Compound  Symmetry  Case  measured  Functional  Remark  Result
brownmillerite Ba₂In₂O₅  -  -1% uniaxial strain parallel to [010]  Ba2In2O5 (Ima2): a = 16.754, b = 6.105, c = 5.973 Å (diffraction, on the paper's own axes)  r2SCAN  -  lattice parameter a 16.80 angstrom; b-axis lattice constant 6.084 angstrom; c-axis lattice parameter 5.996 angstrom; volumetric mass density 6.334 g/cc; ⟨dNN⟩ 2.215 angstrom; smallest first-neighbour distance of barium 2.644 angstrom
Rb2PbHfSe4  P-1  P-1 order  -  HSE06  -  calculated electronic band gap 2.27 eV
WMoS₃Se  -  2D form, uniaxial strain of -2% in the sheet plane, transverse to the shortest primitive vector  -  HSE06  without LO-TO splitting  ω_max(Γ) 465 cm-1
BaCaSb  No. 129  -  -  PBEsol+D3(BJ)  -  cell volume per atom 33.6 Å3/atom
AgAuAl₂S₄  No. 17  -  -  HSE06  -  calculated Eg^dir 2.404 eV
EuLi4P3  P4/mmm  -  -  PBEsol  -  lowest optical-branch frequency at the BZ center (negative for an imaginary mode) 88.97 cm-1
TaV₄W₅  No. 123  -  -  LAK  -  calculated electronic band gap 0.00 eV
Zr₃Ti₂VPd₂  No. 5  -  -  r2SCAN  -  average DOS within approximately ±0.2 eV of the Fermi level 1.111 states/eV per atom
AuAlSe₂  No. 122  -  -  HSE06  -  cell volume per atom 24.2 Å3/atom
SnC  No. 186  -  -  WC  -  ΔE relative to P3m1 -0.83 meV per atom
Zn₅STe₄  No. 82  -  -  Stillinger-Weber (force field)  -  VRH shear modulus G 26.72 GPa; E_Hill 71.11 GPa; elastic constant C11 104.7 GPa; elastic constant C12 53.96 GPa; elastic constant C13 54.51 GPa; elastic constant C33 94.43 GPa
In2Ga5As6Sb  R3m  -  -  PBEsol  -  cell volume per atom 25.1 Å3/atom